Relaxed structures from a DFT study of Na on Si's site in ZrSiO4 (I41/amd)

They can include metastable forms and reference structures, such as a clean host or a free molecule. Learned potentials proposed many of the starting structures, and made any amorphous part.

A periodic cell (NaO64Si15Zr16, charge -3), relaxed in r2SCAN with forces of up to 0.13 eV/Å left:
96
Lattice="6.6226 -6.6226 5.988 6.6226 6.6226 5.988 -6.6226 -6.6226 5.988" pbc="T T T"
O -1.228 -1.624 2.68
O 1.229 -1.623 2.68
Si 0 -1.643 3.728
Zr 3.249 1.654 3.835
O 3.312 -2.877 4.179
O 3.341 -0.45 4.172
O 0 -2.885 4.787
O -0.002 -0.473 4.849
Zr 0 -4.968 5.242
Si 3.312 -1.656 5.24
O -4.497 -4.971 5.633
O 4.498 -4.966 5.635
O -2.084 -4.967 5.692
O 2.085 -4.968 5.693
O 4.56 1.655 5.709
O 2.11 1.661 5.859
O 2.092 -1.655 6.301
O 4.517 -1.632 6.31
Zr 6.623 -1.716 6.642
Zr 6.623 5.031 6.645
Zr 0 -1.659 6.713
O 6.62 -6.323 6.827
Si -3.325 -4.969 6.752
Si 3.325 -4.968 6.753
O 6.63 -3.607 6.821
Si 3.374 1.656 6.813
O 0 -6.179 7.136
O 0 -3.757 7.138
O 6.623 0.436 7.181
O 6.624 2.877 7.182
O -3.342 -6.198 7.799
O 3.344 -6.197 7.8
O -3.347 -3.74 7.801
O 3.344 -3.739 7.801
O 3.39 0.424 7.866
O 3.394 2.885 7.869
Zr -3.33 -8.259 8.236
Zr 3.33 -8.259 8.234
Si 0 -4.968 8.232
Na 6.62 -4.958 8.234
Zr 3.33 -1.676 8.234
Si 6.623 1.656 8.236
O -1.231 -8.197 8.599
O 1.232 -8.197 8.601
O -1.23 -1.736 8.602
O 1.231 -1.737 8.601
O 5.394 -1.69 8.667
O 7.852 -1.687 8.667
O -1.221 -4.968 9.286
O 1.22 -4.968 9.287
O 5.412 1.654 9.331
O 7.833 1.654 9.332
O 5.263 -4.973 9.645
O 7.981 -4.986 9.643
Si -0.001 -8.215 9.653
Si 0.001 -1.718 9.656
Si 6.623 -1.671 9.714
Zr 3.372 -4.968 9.823
Zr 3.312 1.655 9.757
Zr 9.934 1.655 9.757
O 3.311 -9.499 10.167
O 3.287 -7.073 10.16
O 3.285 -2.862 10.159
O 9.957 -2.862 10.158
O 3.312 -0.437 10.166
O 9.936 -0.437 10.167
O -0.003 -9.48 10.606
O 0.002 -0.454 10.61
O 0 -7.03 10.759
O 0 -2.905 10.76
O 6.625 -2.845 10.831
O 6.622 -0.432 10.776
Zr 0.001 -11.589 11.236
Si 3.311 -8.279 11.228
Zr -0.001 -4.967 11.227
Zr 6.623 -4.971 11.22
Si 3.311 -1.657 11.227
Si 9.935 -1.657 11.228
O 2.063 -4.968 11.696
O 4.513 -4.967 11.849
O 2.106 -8.251 12.296
O 4.531 -8.279 12.29
O 2.106 -1.682 12.297
O 4.531 -1.66 12.288
O 8.715 -1.657 12.289
O 11.14 -1.684 12.296
Zr 6.623 -1.656 12.701
Si 3.248 -4.968 12.802
O 6.624 -6.216 13.186
O 6.622 -3.719 13.186
O 3.229 -6.199 13.856
O 3.229 -3.737 13.856
Zr 3.292 -8.299 14.222
Si 6.623 -4.967 14.222
O 5.374 -4.969 15.258
O 7.871 -4.967 15.258

A periodic cell (NaO64Si15Zr16, charge -1), relaxed in r2SCAN with forces of up to 0.22 eV/Å left:
96
Lattice="6.6226 -6.6226 5.988 6.6226 6.6226 5.988 -6.6226 -6.6226 5.988" pbc="T T T"
O -1.18 -1.587 2.68
O 1.199 -1.6 2.687
Si 0.006 -1.643 3.8
Zr 3.197 1.666 3.805
O 3.288 -2.864 4.187
O 3.334 -0.444 4.177
O 0.004 -2.894 4.806
O -0.012 -0.455 4.87
Zr 0.005 -4.966 5.283
Si 3.306 -1.646 5.26
O -4.516 -4.899 5.626
O 4.54 -4.938 5.647
O 2.105 -4.964 5.699
O -2.09 -4.948 5.698
O 4.574 1.662 5.721
O 2.115 1.677 5.785
O 4.528 -1.657 6.318
O 2.086 -1.631 6.335
Si -3.337 -4.943 6.748
Zr 6.622 -1.789 6.723
Si 3.344 -4.942 6.755
Zr 0 -1.609 6.757
Si 3.357 1.664 6.792
O 6.624 -3.754 6.91
Zr 6.638 4.641 6.893
O 0.001 -6.146 7.156
O 0.012 -3.707 7.174
O 6.623 0.319 7.199
O 6.623 2.71 7.228
O -3.388 -6.198 7.772
O 3.418 -6.184 7.797
O -3.328 -3.731 7.818
O 3.309 -3.719 7.81
O 3.352 0.438 7.864
O 3.39 2.893 7.86
Na 6.53 -5.623 8
Zr 3.305 -8.251 8.246
Si 0 -4.929 8.248
Zr -3.283 -8.261 8.253
Zr 3.329 -1.662 8.261
Si 6.624 1.479 8.296
O -1.218 -8.181 8.608
O 1.239 -8.162 8.612
O -1.228 -1.679 8.674
O 5.389 -1.687 8.685
O 7.846 -1.688 8.667
O 1.221 -1.622 8.711
O -1.219 -4.933 9.31
O 1.218 -4.94 9.312
O 5.407 1.59 9.354
O 7.841 1.594 9.354
O 7.917 -5.014 9.491
O 5.307 -4.914 9.526
Si 0.009 -8.129 9.649
Si -0.018 -1.695 9.722
Si 6.625 -1.663 9.725
Zr 3.403 -4.948 9.809
Zr 3.315 1.663 9.758
Zr 9.937 1.658 9.76
O 3.34 -9.477 10.158
O 3.31 -7.062 10.168
O 3.282 -2.85 10.17
O 9.958 -2.856 10.175
O 3.259 -0.421 10.217
O 9.972 -0.429 10.192
O 0.019 -9.361 10.663
O -0.005 -6.993 10.776
O 6.653 -2.825 10.836
O 6.629 -0.426 10.792
O 0.03 -2.804 10.876
Zr 0.001 -11.311 11.118
Zr 6.624 -4.927 11.117
Si 3.32 -8.269 11.244
Zr -0.003 -5.018 11.204
Si 3.29 -1.663 11.26
Si 9.98 -1.655 11.253
O 2.051 -4.965 11.71
O 4.511 -4.946 11.792
O 0.132 -0.066 11.991
O 2.095 -8.275 12.298
O 4.534 -8.27 12.321
O 11.201 -1.716 12.33
O 4.526 -1.648 12.306
O 8.758 -1.629 12.318
O 2.093 -1.764 12.356
Zr 6.639 -1.632 12.685
Si 3.264 -4.962 12.787
O 6.651 -3.674 13.136
O 6.609 -6.184 13.194
O 3.268 -6.19 13.854
O 3.225 -3.737 13.858
Zr 3.283 -8.291 14.242
Si 6.621 -4.905 14.174
O 7.851 -4.894 15.248
O 5.377 -4.816 15.222
O 6.306 -6.877 16.582

A periodic cell (NaO64Si15Zr16, charge +1), relaxed in r2SCAN with forces of up to 0.18 eV/Å left:
96
Lattice="6.6226 -6.6226 5.988 6.6226 6.6226 5.988 -6.6226 -6.6226 5.988" pbc="T T T"
O 1.203 -1.676 2.724
O -1.234 -1.644 2.669
Si -0.039 -1.639 3.778
Zr 3.38 1.583 3.776
O 3.299 -2.902 4.177
O 3.275 -0.465 4.162
O -0.038 -2.882 4.831
O -0.129 -0.459 4.908
Zr 0.004 -4.965 5.227
Si 3.239 -1.675 5.24
O 4.478 -5.098 5.629
O -2.082 -4.989 5.663
O 2.069 -4.964 5.707
O -4.541 -4.887 5.748
O 4.531 1.636 5.683
O 2.113 1.66 5.676
O 2.021 -1.681 6.315
O 4.441 -1.569 6.307
Zr 6.512 -1.651 6.63
Si -3.27 -4.994 6.747
Si 3.32 -4.976 6.744
Zr -0.047 -1.662 6.784
Si 3.322 1.656 6.766
Zr 6.615 4.938 6.774
O 6.221 -3.592 6.875
O -0.025 -6.17 7.151
O -0.043 -3.733 7.184
O 6.618 0.459 7.157
O 6.614 2.877 7.182
O 6.873 -6.154 7.299
O -3.3 -6.205 7.827
O 3.337 -3.763 7.834
O 3.274 0.447 7.838
O 3.323 2.883 7.817
O 3.355 -6.162 7.867
O -3.271 -3.787 7.859
Na 7.827 -3.885 8.026
Zr -3.33 -8.312 8.226
Zr 3.299 -8.289 8.236
Si -0.044 -4.961 8.225
Zr 3.281 -1.634 8.24
Si 6.615 1.648 8.25
O -1.238 -8.212 8.608
O 1.215 -8.166 8.607
O 6.518 -5.798 8.6
O 7.801 -1.749 8.636
O -1.24 -1.602 8.718
O 1.193 -1.622 8.703
O 5.342 -1.6 8.667
O -1.233 -4.972 9.327
O 1.176 -4.95 9.308
O 5.396 1.645 9.317
O 7.846 1.647 9.31
O 7.7 -5.321 9.493
Si -0.01 -8.183 9.663
Zr 3.147 -4.962 9.71
Si 6.574 -1.689 9.709
Zr 9.936 1.633 9.726
Si -0.013 -1.589 9.798
Zr 3.29 1.661 9.759
O 3.303 -9.484 10.147
O 3.283 -2.885 10.147
O 9.874 -0.469 10.13
O 3.289 -7.042 10.182
O 9.897 -2.917 10.159
O 3.253 -0.431 10.185
O 0.017 -9.431 10.659
O 6.556 -2.971 10.729
O -0.032 -6.99 10.762
O -0.019 -2.856 10.825
O 6.639 -0.48 10.798
O 0.001 -0.399 10.922
Si 3.277 -8.283 11.241
Si 3.283 -1.668 11.231
Si 9.912 -1.682 11.22
Zr -0.063 -11.437 11.305
Zr -0.015 -4.939 11.269
Zr 6.671 -5.009 11.389
O 4.536 -4.966 11.518
O 2.087 -4.951 11.648
O 2.056 -8.324 12.31
O 4.49 -8.306 12.334
O 2.083 -1.698 12.33
O 4.523 -1.667 12.273
O 8.695 -1.676 12.291
O 11.133 -1.646 12.298
Si 3.352 -4.965 12.674
Zr 6.6 -1.635 12.7
O 6.625 -6.162 13.217
O 6.639 -3.731 13.185
O 3.348 -6.187 13.748
O 3.367 -3.762 13.762
Zr 3.314 -8.246 14.224
Si 6.632 -4.933 14.292
O 5.389 -4.94 15.318
O 7.854 -4.931 15.336

A periodic cell (NaO64Si15Zr16, charge +3), relaxed in r2SCAN with forces of up to 0.57 eV/Å left:
96
Lattice="6.6226 -6.6226 5.988 6.6226 6.6226 5.988 -6.6226 -6.6226 5.988" pbc="T T T"
O -1.217 -1.628 2.589
O 1.182 -1.531 2.626
Zr 3.673 1.546 3.591
Si -0.037 -1.603 3.718
O 3.264 -2.923 4.14
O 3.44 -0.5 4.103
O 1.753 1.406 4.512
O -0.007 -2.856 4.754
O -0.147 -0.41 4.811
Zr -0.01 -4.949 5.197
Si 3.307 -1.694 5.203
O 4.525 -5.068 5.609
O 2.087 -5.009 5.635
O -2.13 -4.949 5.646
O 4.505 1.587 5.593
O -4.619 -5.063 5.668
O 4.511 -1.711 6.293
O 2.064 -1.61 6.254
Si -3.365 -5.013 6.681
Si 3.323 -5.005 6.694
Zr -0.019 -1.657 6.713
Zr 6.565 -1.635 6.722
Zr 6.604 4.788 6.732
Si 3.394 1.65 6.75
O 0.037 -6.183 7.114
O 6.454 -4.003 7.097
O 0.075 -3.733 7.111
O 6.592 0.401 7.13
O 6.606 2.804 7.135
O -3.3 -6.216 7.784
O 3.351 -6.206 7.79
O -3.428 -3.824 7.81
O 3.307 -3.774 7.755
O 3.292 0.412 7.762
O 3.366 2.859 7.801
O 6.166 -5.207 7.995
Zr -3.307 -8.353 8.203
Zr 3.29 -8.289 8.21
Si 0.156 -4.96 8.15
Zr 3.271 -1.687 8.205
Si 6.595 1.594 8.23
O -1.22 -8.285 8.627
O 1.209 -8.293 8.639
O 5.37 -1.658 8.623
O 7.787 -1.695 8.63
O -1.227 -1.65 8.674
O 1.197 -1.609 8.663
Na 7.763 -3.882 8.82
O 5.532 -4.845 9.209
O 1.313 -5 9.266
O -1.034 -4.937 9.255
O 5.373 1.624 9.283
O 7.819 1.61 9.281
Si -0.011 -8.285 9.709
Zr 3.313 -4.99 9.658
Si 6.56 -1.63 9.723
Zr 3.296 1.627 9.716
Zr 9.893 1.6 9.719
Si -0.008 -1.638 9.757
O 3.277 -9.526 10.136
O 3.323 -7.079 10.145
O 9.919 -2.962 10.097
O 3.295 -2.903 10.116
O 3.294 -0.456 10.136
O 9.898 -0.507 10.115
O 6.624 -2.907 10.745
O -0.02 -9.498 10.81
O -0.021 -7.064 10.779
O 0.009 -2.908 10.782
O 6.576 -0.432 10.792
O -0.018 -0.454 10.919
Zr -0.054 -11.563 11.099
Si 3.283 -8.31 11.214
Zr 0.068 -5.003 11.198
Si 3.29 -1.687 11.201
Si 9.918 -1.736 11.188
Zr 6.452 -4.972 11.364
O 2.057 -5.003 11.632
O 4.452 -4.968 11.576
O 8.588 -4.615 11.858
O 2.055 -8.32 12.291
O 4.499 -8.342 12.308
O 2.068 -1.693 12.286
O 4.515 -1.691 12.273
O 8.706 -1.7 12.276
O 11.151 -1.723 12.255
Si 3.262 -4.993 12.701
Zr 6.612 -1.644 12.703
O 6.581 -6.178 13.145
O 6.484 -3.736 13.161
O 3.305 -6.215 13.76
O 3.277 -3.787 13.773
Zr 3.33 -8.266 14.199
Si 6.582 -4.958 14.213
O 5.371 -4.996 15.28
O 7.818 -4.943 15.253

A periodic cell (NaO64Si15Zr16, charge -2, atomic moments summing to 0.9 μB), relaxed in r2SCAN with forces of up to 0.14 eV/Å left:
96
Lattice="6.6226 -6.6226 5.988 6.6226 6.6226 5.988 -6.6226 -6.6226 5.988" pbc="T T T"
O -1.202 -1.621 2.666
O 1.205 -1.621 2.666
Si 0.001 -1.652 3.758
Zr 3.229 1.666 3.822
O 3.291 -2.867 4.17
O 3.328 -0.446 4.169
O 0.001 -2.891 4.794
O 0.001 -0.455 4.833
Si 3.309 -1.653 5.243
Zr 0.001 -4.974 5.259
O -4.508 -4.934 5.621
O 4.509 -4.932 5.622
O -2.089 -4.973 5.693
O 2.09 -4.974 5.694
O 4.569 1.654 5.71
O 2.115 1.66 5.824
O 4.525 -1.656 6.306
O 2.089 -1.644 6.309
O 6.62 -6.482 6.522
Si -3.335 -4.957 6.745
Si 3.337 -4.957 6.745
Zr 6.623 -1.797 6.695
Zr 0.002 -1.641 6.728
Si 3.369 1.654 6.801
Zr 6.623 4.777 6.768
O 6.625 -3.724 6.905
O 0 -6.17 7.15
O 0.001 -3.742 7.146
O 6.624 0.357 7.182
O 6.624 2.774 7.21
O -3.389 -6.196 7.788
O 3.393 -6.196 7.788
O -3.321 -3.736 7.802
O 3.321 -3.735 7.802
O 3.372 0.425 7.862
O 3.401 2.886 7.859
Zr -3.311 -8.261 8.239
Zr 3.313 -8.261 8.236
Na 6.622 -5.391 8.164
Si 0.001 -4.952 8.238
Zr 3.329 -1.676 8.238
Si 6.623 1.541 8.264
O -1.228 -8.205 8.609
O 1.231 -8.203 8.61
O -1.224 -1.726 8.631
O 1.227 -1.726 8.631
O 5.394 -1.693 8.672
O 7.853 -1.692 8.671
O -1.218 -4.955 9.298
O 1.219 -4.955 9.298
O 5.409 1.609 9.34
O 7.837 1.609 9.34
O 5.291 -4.898 9.58
O 7.956 -4.903 9.579
Si 0.001 -8.192 9.659
Si 0.001 -1.691 9.684
Si 6.624 -1.67 9.719
Zr 3.394 -4.957 9.809
Zr 3.313 1.657 9.752
Zr 9.934 1.657 9.755
O 3.333 -9.489 10.158
O 3.298 -7.069 10.157
O 3.283 -2.858 10.162
O 9.962 -2.858 10.162
O 3.281 -0.432 10.178
O 9.968 -0.433 10.179
O 0.006 -0.308 10.514
O 0.002 -9.434 10.656
O 0 -7.025 10.766
O 0.001 -2.846 10.821
O 6.625 -2.824 10.847
O 6.623 -0.43 10.783
Zr 0 -11.462 11.162
Si 3.316 -8.275 11.232
Zr 0 -5.017 11.21
Zr 6.624 -4.933 11.173
Si 3.291 -1.657 11.236
Si 9.956 -1.658 11.236
O 2.055 -4.969 11.697
O 4.509 -4.963 11.811
O 2.1 -8.277 12.294
O 4.536 -8.267 12.298
O 2.081 -1.72 12.307
O 11.167 -1.723 12.307
O 4.513 -1.643 12.3
O 8.734 -1.642 12.301
Zr 6.625 -1.644 12.693
Si 3.254 -4.969 12.788
O 6.624 -3.7 13.146
O 6.624 -6.204 13.187
O 3.222 -3.738 13.847
O 3.25 -6.197 13.85
Zr 3.295 -8.299 14.228
Si 6.624 -4.936 14.189
O 5.378 -4.887 15.233
O 7.868 -4.886 15.233

A periodic cell (NaO64Si15Zr16, atomic moments summing to 0.9 μB), relaxed in r2SCAN with forces of up to 0.56 eV/Å left:
96
Lattice="6.6226 -6.6226 5.988 6.6226 6.6226 5.988 -6.6226 -6.6226 5.988" pbc="T T T"
O -1.239 -1.737 2.678
O 1.192 -1.6 2.689
Si -0.033 -1.639 3.763
Zr 3.295 1.594 3.874
O 3.279 -2.904 4.159
O 3.328 -0.483 4.18
O 0.013 -2.882 4.821
O -0.128 -0.468 4.887
Zr -0.001 -4.956 5.238
Si 3.258 -1.69 5.244
O 4.456 -5.054 5.598
O -2.115 -4.952 5.692
O 2.054 -4.953 5.693
O 4.583 1.646 5.725
O -4.589 -4.974 5.773
O 2.166 1.68 5.871
O 2.045 -1.676 6.325
O 4.461 -1.607 6.31
Zr 6.543 -1.657 6.618
Si 3.303 -4.977 6.726
Si -3.317 -4.992 6.781
O 6.27 -3.579 6.826
Zr -0.033 -1.648 6.77
Si 3.42 1.656 6.849
Zr 6.603 4.917 6.764
O -0.033 -6.165 7.146
O 6.383 -6.168 7.226
O -0.031 -3.73 7.179
O 6.624 0.45 7.163
O 6.637 2.869 7.183
O -3.289 -6.214 7.837
O 3.299 -6.178 7.829
O 3.352 -3.774 7.828
O -3.372 -3.77 7.86
O 3.383 0.434 7.898
O 3.413 2.882 7.893
Zr -3.326 -8.284 8.228
Zr 3.307 -8.294 8.239
Si -0.048 -4.958 8.231
Na 7.665 -3.952 8.191
Zr 3.298 -1.644 8.246
Si 6.627 1.641 8.252
O 5.911 -5.746 8.416
O -1.232 -8.211 8.596
O 1.224 -8.155 8.595
O 7.81 -1.736 8.631
O -1.232 -1.613 8.704
O 1.205 -1.625 8.697
O 5.355 -1.615 8.665
O -1.227 -4.953 9.329
O 1.196 -4.956 9.297
O 5.418 1.646 9.341
O 7.862 1.641 9.3
Si -0.002 -8.18 9.645
O 7.94 -5.234 9.689
Zr 3.184 -4.977 9.7
Si 6.585 -1.669 9.708
Zr 9.942 1.638 9.695
Si -0.007 -1.596 9.783
Zr 3.299 1.653 9.795
O 3.281 -2.89 10.145
O 9.878 -0.453 10.129
O 3.261 -9.494 10.179
O 3.327 -7.056 10.158
O 9.925 -2.891 10.168
O 3.268 -0.44 10.197
O 0.037 -9.432 10.627
O 6.571 -2.944 10.725
O -0.022 -6.996 10.753
O -0.003 -2.858 10.818
O 6.639 -0.462 10.794
O -0.003 -0.409 10.9
Si 3.289 -8.277 11.242
Zr 0.003 -4.944 11.249
Si 3.283 -1.678 11.235
Si 9.916 -1.665 11.221
Zr -0.072 -11.439 11.271
Zr 6.807 -5.016 11.3
O 4.571 -4.967 11.479
O 2.118 -4.969 11.632
O 2.067 -8.26 12.302
O 4.502 -8.327 12.328
O 2.075 -1.683 12.325
O 4.523 -1.675 12.273
O 8.7 -1.681 12.291
O 11.132 -1.649 12.301
Si 3.4 -4.967 12.647
Zr 6.605 -1.649 12.688
O 6.641 -6.174 13.197
O 6.651 -3.717 13.178
O 3.387 -6.186 13.733
O 3.38 -3.756 13.737
Zr 3.312 -8.266 14.223
Si 6.651 -4.937 14.255
O 5.407 -4.94 15.293
O 7.874 -4.946 15.312

A periodic cell (NaO64Si15Zr16, charge +2, atomic moments summing to 0.9 μB), relaxed in r2SCAN with forces of up to 0.37 eV/Å left:
96
Lattice="6.6226 -6.6226 5.988 6.6226 6.6226 5.988 -6.6226 -6.6226 5.988" pbc="T T T"
O 1.185 -1.658 2.712
O -1.231 -1.643 2.67
Si -0.042 -1.672 3.787
Zr 3.474 1.601 3.765
O 3.285 -2.887 4.166
O 3.252 -0.44 4.164
O -0.037 -2.902 4.835
O -0.114 -0.462 4.896
Zr 0.005 -4.979 5.229
Si 3.234 -1.664 5.236
O 4.495 -5.074 5.636
O 2.104 1.644 5.616
O -2.082 -4.991 5.656
O 2.076 -4.971 5.711
O 4.535 1.644 5.681
O -4.551 -4.911 5.755
O 2.024 -1.677 6.318
O 4.447 -1.587 6.294
Zr 6.516 -1.66 6.636
Si -3.269 -4.99 6.741
Si 3.329 -4.978 6.747
Si 3.297 1.653 6.742
Zr -0.038 -1.674 6.789
Zr 6.595 4.873 6.76
O 6.295 -3.627 6.889
O 6.618 0.446 7.149
O -0.019 -6.171 7.151
O -0.027 -3.733 7.184
O 6.619 2.858 7.182
O 6.875 -6.135 7.377
O -3.301 -6.19 7.839
O 3.345 -3.766 7.84
O 3.26 0.445 7.815
O 3.291 2.877 7.798
O 3.38 -6.168 7.867
O -3.231 -3.784 7.855
Na 7.895 -3.773 8.11
Zr -3.336 -8.303 8.228
Zr 3.291 -8.293 8.231
Si -0.011 -4.96 8.216
Zr 3.282 -1.638 8.24
Si 6.615 1.624 8.251
O -1.247 -8.198 8.605
O 1.21 -8.169 8.601
O 6.455 -5.79 8.588
O 7.811 -1.681 8.647
O -1.231 -1.605 8.722
O 1.193 -1.62 8.708
O 5.348 -1.615 8.656
O -1.189 -4.971 9.334
O 1.194 -4.96 9.308
O 5.393 1.636 9.309
O 7.84 1.633 9.313
O 7.511 -5.353 9.414
Si -0.015 -8.18 9.653
Zr 3.153 -4.964 9.707
Si 6.573 -1.685 9.708
Zr 9.925 1.641 9.746
Zr 3.296 1.654 9.75
Si -0.009 -1.587 9.806
O 3.304 -9.488 10.144
O 9.896 -0.462 10.135
O 3.291 -7.046 10.181
O 3.275 -2.888 10.155
O 9.885 -2.918 10.15
O 3.264 -0.431 10.175
O 0.003 -9.424 10.654
O 6.576 -3.001 10.69
O -0.03 -6.998 10.763
O -0.015 -2.865 10.829
O 6.612 -0.493 10.812
O -0.005 -0.406 10.941
Si 3.283 -8.286 11.241
Si 3.279 -1.663 11.229
Si 9.905 -1.682 11.216
Zr -0.057 -11.41 11.264
Zr 0.005 -4.963 11.279
Zr 6.635 -5.003 11.445
O 4.529 -4.963 11.535
O 2.088 -4.953 11.65
O 2.065 -8.325 12.313
O 4.501 -8.294 12.33
O 2.073 -1.673 12.329
O 4.515 -1.676 12.277
O 8.688 -1.673 12.286
O 11.129 -1.669 12.296
Si 3.34 -4.957 12.687
Zr 6.599 -1.625 12.701
O 6.617 -6.159 13.227
O 6.631 -3.734 13.19
O 3.352 -6.174 13.76
O 3.35 -3.751 13.767
Zr 3.33 -8.221 14.224
Si 6.626 -4.932 14.303
O 5.383 -4.928 15.321
O 7.849 -4.928 15.342

A periodic cell (NaO64Si15Zr16, charge -1), relaxed in r2SCAN with forces of up to 0.28 eV/Å left:
96
Lattice="6.6226 -6.6226 5.988 6.6226 6.6226 5.988 -6.6226 -6.6226 5.988" pbc="T T T"
O -1.26 -1.762 2.739
O 1.195 -1.62 2.72
O 1.43 1.342 3.696
Si -0.029 -1.677 3.791
Zr 3.358 1.605 3.873
O 3.295 -2.905 4.159
O 3.361 -0.489 4.171
O 0.009 -2.914 4.839
O -0.082 -0.513 4.912
Zr -0.006 -4.978 5.234
Si 3.274 -1.687 5.241
O 4.444 -5.068 5.559
O 2.049 -4.95 5.638
O -2.136 -4.961 5.678
O 4.612 1.65 5.725
O -4.636 -4.994 5.816
O 2.172 1.695 5.868
O 2.057 -1.68 6.323
O 4.471 -1.577 6.308
Zr 6.56 -1.623 6.62
Si 3.286 -4.995 6.685
Si -3.324 -5.003 6.779
O 6.228 -3.535 6.79
Zr -0.021 -1.651 6.793
Si 3.432 1.654 6.835
Zr 6.558 5.075 6.861
O -0.003 -6.171 7.132
O 6.65 0.502 7.146
O 0.005 -3.734 7.18
O 6.628 2.949 7.189
O 6.116 -6.094 7.623
O 3.2 -6.226 7.736
O -3.256 -6.225 7.827
O 3.348 -3.771 7.754
O -3.378 -3.78 7.857
O 3.385 0.429 7.89
O 3.422 2.874 7.893
Na 7.546 -4.238 8.089
Zr -3.319 -8.288 8.224
Zr 3.291 -8.297 8.233
Si 0.048 -4.965 8.235
Zr 3.303 -1.664 8.241
Si 6.622 1.699 8.231
O -1.228 -8.201 8.586
O 1.218 -8.168 8.576
O 7.809 -1.786 8.609
O 5.363 -1.592 8.646
O -1.229 -1.577 8.72
O 1.206 -1.583 8.722
O 5.493 -5.488 8.84
O 1.301 -4.96 9.274
O -1.148 -4.948 9.323
O 5.416 1.652 9.329
O 7.855 1.669 9.284
Si 0.001 -8.158 9.636
Zr 3.436 -5.03 9.599
Si 6.59 -1.696 9.688
Zr 9.932 1.635 9.672
Si -0.01 -1.557 9.815
Zr 3.294 1.638 9.776
O 3.308 -7.092 10.14
O 3.314 -2.9 10.123
O 9.858 -0.46 10.127
O 3.241 -9.525 10.19
O 9.967 -2.888 10.159
O 3.26 -0.448 10.197
O 0.047 -9.421 10.604
O -0.001 -6.981 10.748
O 6.565 -2.961 10.705
O -0.003 -2.811 10.838
O 6.648 -0.482 10.773
O -0.029 -0.358 10.947
Si 3.291 -8.295 11.236
Zr 6.809 -5.054 11.197
Zr 0.084 -4.888 11.225
Si 3.267 -1.698 11.229
Si 9.917 -1.672 11.22
Zr -0.111 -11.401 11.251
O 4.609 -4.998 11.508
O 2.156 -4.965 11.616
O 2.076 -8.263 12.302
O 4.507 -8.34 12.324
O 2.061 -1.66 12.332
O 4.513 -1.691 12.266
O 8.689 -1.729 12.268
O 11.12 -1.651 12.315
Si 3.41 -4.976 12.638
Zr 6.602 -1.672 12.672
O 6.656 -6.177 13.175
O 6.647 -3.717 13.153
O 3.382 -6.195 13.734
O 3.387 -3.763 13.734
Zr 3.305 -8.287 14.223
Si 6.657 -4.935 14.222
O 5.411 -4.934 15.269
O 7.869 -4.946 15.301

A periodic cell (NaO64Si15Zr16, charge -2, atomic moments summing to 0.9 μB), relaxed in r2SCAN with forces of up to 0.43 eV/Å left:
96
Lattice="6.6226 -6.6226 5.988 6.6226 6.6226 5.988 -6.6226 -6.6226 5.988" pbc="T T T"
O -1.235 -1.582 2.707
O 1.227 -1.638 2.659
Si 0.017 -1.634 3.732
Zr 3.171 1.662 3.774
O 3.323 -2.869 4.151
O 3.308 -0.439 4.168
O 0.004 -2.887 4.778
O 0.096 -0.481 4.872
Zr 0.002 -4.967 5.209
Si 3.319 -1.659 5.226
O -4.47 -5.006 5.604
O 4.516 -4.943 5.637
O -2.076 -4.969 5.678
O 2.086 -4.954 5.676
O 4.562 1.661 5.681
O 2.148 1.651 5.801
O 2.116 -1.697 6.314
O 4.533 -1.642 6.293
Zr 6.648 -1.706 6.629
Si -3.321 -4.966 6.736
Si 3.323 -4.969 6.719
Zr 0.012 -1.654 6.712
Zr 6.628 5.098 6.674
O 6.811 -3.584 6.826
Si 3.396 1.657 6.792
O 6.601 -6.251 6.931
O -0.032 -6.178 7.114
O -0.034 -3.749 7.124
O 6.639 0.455 7.156
O 6.625 2.894 7.164
O -3.346 -6.185 7.797
O 3.319 -6.178 7.801
O 3.384 -3.772 7.82
O -3.337 -3.73 7.777
O 3.398 0.425 7.839
O 3.386 2.882 7.846
Zr -3.332 -8.254 8.21
Zr 3.324 -8.279 8.223
Si -0.095 -4.967 8.196
Zr 3.34 -1.656 8.218
Si 6.642 1.673 8.22
Na 6.218 -4.748 8.295
O -1.235 -8.185 8.587
O 1.222 -8.195 8.584
O -1.217 -1.695 8.605
O 1.242 -1.726 8.614
O 5.417 -1.741 8.639
O 7.872 -1.646 8.662
O -1.286 -4.963 9.274
O 1.136 -4.965 9.252
O 5.424 1.655 9.309
O 7.859 1.659 9.305
Si -0.006 -8.211 9.646
O 7.87 -4.957 9.551
Zr 3.139 -4.969 9.717
Si 0.009 -1.693 9.672
Si 6.64 -1.677 9.703
Zr 9.962 1.663 9.724
Zr 3.324 1.651 9.751
O 5.134 -5.233 9.88
O 3.199 -7.062 10.134
O 3.286 -2.893 10.141
O 9.951 -2.861 10.146
O 3.343 -0.462 10.133
O 3.319 -9.492 10.154
O 9.954 -0.425 10.151
O -0.024 -9.472 10.607
O 0.006 -7.015 10.744
O 0.019 -0.443 10.664
O 0 -2.897 10.753
O 6.615 -2.871 10.804
O 6.618 -0.439 10.762
Si 3.311 -8.262 11.209
Zr -0.044 -4.943 11.231
Si 3.315 -1.673 11.209
Si 9.943 -1.65 11.214
Zr 0.043 -11.571 11.285
Zr 6.749 -4.983 11.273
O 2.106 -4.969 11.637
O 4.62 -4.857 11.844
O 2.122 -8.229 12.293
O 4.55 -8.24 12.252
O 2.103 -1.664 12.274
O 4.532 -1.669 12.272
O 11.143 -1.663 12.297
O 8.715 -1.649 12.272
Zr 6.618 -1.66 12.685
Si 3.285 -4.952 12.752
O 6.674 -6.203 13.19
O 6.684 -3.719 13.19
O 3.283 -6.183 13.799
O 3.252 -3.732 13.811
Zr 3.303 -8.285 14.2
Si 6.65 -4.96 14.239
O 5.393 -4.965 15.256
O 7.89 -4.97 15.277
